{"formula": "CdZnS2", "sg": "R3m, No. 160", "case": "-0.8% uniaxial strain parallel to [0001]", "xc": "AM05", "calculated bandgap [eV]": 1.59}
{"formula": "barium monoferrite (BaFe2S4)", "xc": "HSE06", "calculated bandgap [eV]": 2.46}
{"formula": "MgAg2GeS4", "sg": "I-4, No. 82", "xc": "DD-RSH-CAM", "calculated bandgap [eV]": 2.88}
{"formula": "Ag3As11", "sg": "Cm, No. 8", "xc": "optB88-vdW", "calculated bandgap [eV]": 0.36}
{"formula": "Co2AlGe", "sg": "P4/mmm", "case": "on the lattice of Co2AlSi", "xc": "HSE06", "calculated bandgap [eV]": 0.00}
{"formula": "LiInSb", "sg": "P-3m1, No. 164", "xc": "B1WC", "calculated bandgap [eV]": 0.45}
{"formula": "Pb2CdS3", "sg": "Immm, No. 71", "xc": "SG4", "calculated bandgap [eV]": 0.43}
{"formula": "Pb4SnS4Se", "sg": "R-3m, No. 166", "case": "+2% biaxial strain parallel to (0001)", "xc": "r2SCAN+rVV10+SOC", "calculated bandgap [eV]": 0.00}
{"formula": "CuAl7", "sg": "C2/m, No. 12", "xc": "HSE06", "calculated bandgap [eV]": 0.00}
{"formula": "KMg4Sb3", "sg": "P4/mmm, No. 123", "case": "at a pressure of 2 GPa", "xc": "GW (G0W0 from HSE06)", "calculated bandgap [eV]": 1.20}
{"formula": "Cs2K2Cd4AsP3", "sg": "Cm, No. 8", "xc": "CAM-B3LYP", "calculated bandgap [eV]": 3.07}
{"formula": "C15 ZrCo2", "sg": "Fd-3m", "xc": "PBEsol", "calculated bandgap [eV]": 0.00}
{"formula": "AuSiAs", "sg": "R3m, No. 160", "case": "-3% uniaxial strain parallel to [11-20]", "xc": "HSE06", "calculated bandgap [eV]": 1.00}
{"formula": "CaB2SiS6", "sg": "P1, No. 1", "xc": "evGW0@r2SCAN", "calculated bandgap [eV]": 4.47}
{"formula": "Mg4InGaAs2N8", "sg": "Pm, No. 6", "xc": "r2SCAN", "calculated bandgap [eV]": 2.35}
{"formula": "LaOBr", "sg": "P4/nmm", "lab value": "optical gap = 5.35 eV (powder, diffuse reflectance edge)", "xc": "HSE06", "calculated bandgap [eV]": 5.34}
{"formula": "HP-Bi2O3", "case": "-1.6% biaxial strain parallel to (10-10)", "lab value": "Bi2O3 (phase not stated): band gap = 2.8 eV (n-type)", "xc": "r2SCANh+SOC", "calculated bandgap [eV]": 2.65}
{"formula": "ScW5", "sg": "P2/m", "xc": "HSE06", "calculated bandgap [eV]": 0.00}
{"formula": "Na2ZnO2", "sg": "I4/mmm", "xc": "HSE06", "calculated bandgap [eV]": 3.17}
{"formula": "In2AlN2Sb", "sg": "P3m1, No. 156", "xc": "HISS", "calculated bandgap [eV]": 0.00}
{"formula": "AuAlS2", "sg": "R-3m, No. 166", "xc": "HSE03+SOC", "calculated bandgap [eV]": 2.23}
{"formula": "Mg2SSe", "sg": "P-4m2", "case": "+0.5% biaxial strain in the (100) plane", "xc": "HSE06", "calculated bandgap [eV]": 3.80}
{"formula": "Nb4CuSn", "sg": "I422, No. 97", "xc": "HSE06", "calculated bandgap [eV]": 0.00}
{"formula": "Na2YBiTe4", "sg": "P2/m, No. 10", "case": "-1% biaxial strain parallel to (100)", "xc": "mBJ", "calculated bandgap [eV]": 1.91}